{"formula": "tetragonal ordered Ti2Ni2InSb0.5P0.5", "sg": "I-4, #82", "xc": "GGA-PBEsol", "electron effective mass m* [m0]": 0.51}
{"formula": "trigonal ordered Cd0.5Zn0.5S0.75Te0.25", "sg": "P3m1, #156", "xc": "mBEEF", "mean atomic volume [Å^3/atom]": 24.9}
{"formula": "Zr3C2N", "sg": "P-3m1", "xc": "MACE-MPA-0 (machine-learned potential)", "C44 [GPa]": 188.6, "Poisson's ratio (Hill)": 0.219, "isotropic aggregate V_P [km s⁻¹]": 8.693, "S-wave velocity of the polycrystalline material [km s⁻¹]": 5.214, "Debye characteristic temperature from elastic data [K]": 733.4}
{"formula": "tetragonal TaVIr6Al4", "sg": "I4/mmm, #139", "case": "uniaxial ε_[001] = +2.4%, ε_⊥ = 0", "xc": "rMS-RPBEl", "computed band-gap energy [eV]": 0.00}
{"formula": "cubic ordered Mg0.75Cd0.25Te", "sg": "P-43m, #215", "case": "-0.5% [111] uniaxial strain", "xc": "HSE06 hybrid DFT", "computed minimum direct energy gap [eV]": 2.676, "strain energy [meV atom⁻¹]": 0.145, "σ_uniaxial (tensile > 0) [GPa]": -0.244, "expt.": "Mg0.75Cd0.25Te (alloy, F-43m): band gap = 2.8 eV (film)"}
{"formula": "tetragonal Ag2Bi2O2SSe", "sg": "P4mm, #99", "xc": "rVV10", "hole effective mass (harmonic mean over directions) [m0]": 0.467}
{"formula": "orthorhombic TaW2CN2", "sg": "Amm2, #38", "xc": "r2SCAN meta-GGA", "volumetric mass density [g cm⁻³]": 15.54, "mean nearest-neighbour distance [Å]": 2.186, "cell length a [Å]": 2.859, "unit cell dimension b [Å]": 2.917, "c-axis lattice parameter [Å]": 15.08, "average distance from the Ta site to its 6 nearest neighbors [Å]": 2.235}
{"formula": "orthorhombic WSi2C3", "sg": "Imm2, #44", "case": "-0.75% [001] uniaxial strain", "xc": "GGA-PBEsol", "wavenumber of the lowest-lying optical phonon at the Brillouin zone centre (negative if imaginary) [cm^-1]": 168.2}
{"formula": "tetragonal TaPd", "sg": "P4/nmm, #129", "case": "-3% (001) biaxial strain", "xc": "PET-OMat-S (machine-learned potential)", "strain energy [meV atom⁻¹]": 22.65, "average in-plane stress (tensile positive) [GPa]": -6.251}
{"formula": "tetragonal Al2BP2As", "sg": "I-4m2, #119", "xc": "DFT-LDA", "computed band-gap energy [eV]": 0.52}
{"formula": "monoclinic Lu3GaC2F4", "sg": "Cm, #8", "xc": "PET-MAD-S 1.6 (machine-learned potential)", "remark": "without LO-TO splitting", "maximum zone-center phonon frequency (no LO-TO splitting) [cm^-1]": 693}
{"formula": "monoclinic CaLaZnTaO6", "sg": "Cm, #8", "xc": "GGA-PBEsol", "bulk modulus K [GPa]": 154}